First-principles data

VNbTe4, 2D sheet; DFT-PBE; N(E) within ~0.2 eV of EF: 0.650 states/eV per atom; spin polarization P close to the Fermi level: -0.73 %; largest local magnetic moment (spin contribution): 0.866 μB
quartz-type boron phosphate (#152); DFT-PBE; V/N: 10.0 Å³ per atom [experiment: volume 9.48 Å³/atom (diffraction)]
W3Mn3B4 (#38); optB86b-vdW; net spin moment: 0.47 Bohr magnetons per atom
ZnCdSeTe (#156), (11-20) biaxial strain, ε = +2%; DFT-PBEsol; a: 4.328 angstrom; c-axis lattice parameter: 21.66 angstrom; crystallographic density Dx: 5.559 g/cm3; mean nearest-neighbour (NN) spacing: 2.589 angstrom; shortest bond length from Cd to its first coordination sphere: 2.640 angstrom; longest Cd bond length in the first coordination shell: 2.838 angstrom
AlSbO4 (I-4), at 1.5 GPa; r2SCAN+D3(BJ); calculated band-gap energy: 3.58 eV
Ge4SSe3 (#6); rev-vdW-DF2; shortest bond length from S to its first coordination sphere: 2.433 angstrom; longest S bond length in the first coordination shell: 2.506 angstrom
MgVPCl (#123); DFT-PBE; net spin moment: 0.00 Bohr magnetons per atom
CuSnO2, sheet, +0.8% biaxial strain in its plane; RPBE; lowest q = 0 optical phonon frequency ν_opt (minus sign if imaginary): 147.4 1/cm
Li4BN2Cl (P4/mmm); HSEsol; calculated minimum direct band gap: 3.667 eV
AgLiTaNbO6 (#146), under uniaxial strain of -1% in the [0001] direction; DFT-PBE; calculated minimum direct band gap: 2.303 eV
Na2CoGaO4 (#164); DFT-PBEsol; hole effective mass mh* harmonically averaged over directions: 7.045 m0
ZrNi2Sb (#194); DFT-PBEsol; V/N: 15.5 Å³ per atom
B2 cobalt aluminide, (001)-plane biaxial strain: +2%, cell clamped out of plane; EAM (force field); lowest q = 0 optical phonon frequency ν_opt (minus sign if imaginary): 262.9 1/cm
FeCoB (#46); DFT (r2SCAN); N(E) within ~0.2 eV of EF: 0.481 states/eV per atom; spin polarization P close to the Fermi level: -53.88 %; largest local magnetic moment (spin contribution): 2.479 μB
MgAgFeF6 (#150); PBE+U; a: 9.178 angstrom; c-axis lattice parameter: 4.922 angstrom
CdZn3S4 (#156); DFT-PBEsol; bulk modulus B: 72 GPa